We ran r²SCAN on MgCdPb₂O₄ (No. 6) and found that its electron effective mass is 0.59 m0.

We ran PET-MAD-S 1.6+D3(BJ) (machine-learned potential) on Sb4SeTe5 (Cm) and found that its V/N is 32.9 Å³ per atom.

We ran LDA on Li2TaVO6 (R3) and found that its mass density is 5.930 g/cm³, its average distance from each atom to its closest neighbor is 1.848 Å, its a is 4.983 Å, its c is 13.35 Å and its ⟨dNN⟩ (V site, 6-fold coordination) is 1.880 Å.

When GaAs (No. 216) (lattice fixed to that of GaP) is calculated with PBE+D3(BJ), the G_VRH is 43.06 GPa, the isotropic Young's modulus in the Voigt–Reuss–Hill (VRH) scheme is 114.9 GPa, the single-crystal elastic constant C11 is 151.9 GPa, the single-crystal elastic constant C12 is 96.71 GPa and the single-crystal elastic constant C44 is 58.05 GPa. In the lab, GaAs (F-43m) shows a C44 of 59.4 GPa (at room temperature, on a single crystal). In the lab, unstrained GaAs (F-43m) shows a shear modulus of 46.6 GPa and a C11 of 118.8 GPa (single crystal, 300 K). In the lab, unstrained GaAs (cubic, F-43m) shows a C12 of 53.8 GPa (single crystal). In the lab, unstrained GaAs (zincblende, F-43m) shows a Young's modulus of 120 GPa.